DFT results

Sb2S2Se (R-3m) by HSE06+D3 -> calculated smallest direct gap 1.039 eV; vs expt.: Sb2S2Se (alloy, Pnma): band gap 1.42 eV (film, optical transmission)
MgCd4Te5 (I-4m2) by MS2 -> calculated smallest direct gap 1.327 eV
NbIrSi (F-43m), with the lattice vectors of NbIrGe by evGW0@PBEsol -> calculated smallest direct gap 1.655 eV
wurtzite CdSe, ε_biax = +1% in the (10-10) plane by HSE06 -> calculated smallest direct gap 1.491 eV; vs expt.: unstrained CdSe (P63mc): band gap 1.7 eV (300 K)
ScNaTe2 (P-3m1) by GW (G0W0@r2SCAN) -> calculated smallest direct gap 2.553 eV
InGaSSe (R3m), (0001) plane strained biaxially by -3%, remaining dimensions unchanged by vdW-DF3-opt1 -> calculated smallest direct gap 0.884 eV
CdI2-type HfSe2, [1-100]–[0001] shear strain: +4.5% by HSE06+D3 -> calculated smallest direct gap 2.197 eV, E(ε) − E(0) 0.902 meV atom⁻¹, shearing stress 0.229 GPa; vs expt.: unstrained HfSe2 (1T, P-3m1): smallest direct gap 2.02 eV (reflectivity)
RbNbO3 (R3m) by HSE06 -> calculated smallest direct gap 4.864 eV
InGa5BP7 (R3m) by HSE06 -> calculated smallest direct gap 0.725 eV, hole effective mass (harmonic mean over directions) 0.348 m0
Sr3GeO4 (Amm2) by r²SCAN -> calculated smallest direct gap 2.485 eV
BaCa3CdTe5 (Cm) by PBEsol -> calculated smallest direct gap 1.465 eV
LiZnPO4 (I-4) by PBEsol+D3(BJ) -> calculated smallest direct gap 5.147 eV
NH4I (Imm2), on the lattice of NH4At by PBEsol -> calculated smallest direct gap 3.768 eV
SiO2 (I-42d) by PBEsol -> calculated smallest direct gap 5.814 eV; vs expt.: SiO2 (P42/mnm): optical gap 8.75 eV (single crystal, 290 K, optical absorption threshold)
AlBP2 (P3m1), at 3 GPa by HSE12 -> calculated smallest direct gap 2.493 eV
Sc3AsS2Se4 (Cm) by HSE06+D3(BJ) -> calculated smallest direct gap 1.557 eV
Cu2ZnSiS3Te (Cm) by HISS -> calculated smallest direct gap 2.463 eV, hole effective mass (harmonic mean over directions) 0.688 m0
ScAs3Te6 (R3m) by HSE06+D3(BJ) -> calculated smallest direct gap 0.665 eV, hole effective mass (harmonic mean over directions) 0.235 m0, modulus of rigidity (Hill average) 34.64 GPa, aggregate Young's modulus Y (VRH) 84.62 GPa, elastic stiffness coefficient c11 106.3 GPa, elastic stiffness coefficient c12 25.22 GPa
PbSe (R-3m) by HSE06 -> calculated smallest direct gap 0.279 eV; vs expt.: PbSe (rocksalt, Fm-3m): smallest direct gap 0.29 eV (300 K)
Sc2YAlN4 (P4mm) by HSE06 -> calculated smallest direct gap 1.023 eV
TiSiO4 (Pnc2) by r²SCAN -> calculated smallest direct gap 3.144 eV
HfTiS4 (C2/c), with the lattice vectors of HfZrS4 by rVV10 -> calculated smallest direct gap 0.623 eV
KY2NbO6 (C2/m), on the lattice of KLa2NbO6 by WC -> calculated smallest direct gap 3.706 eV
MgIn2O4 (Cmcm) by LDA -> calculated smallest direct gap 1.471 eV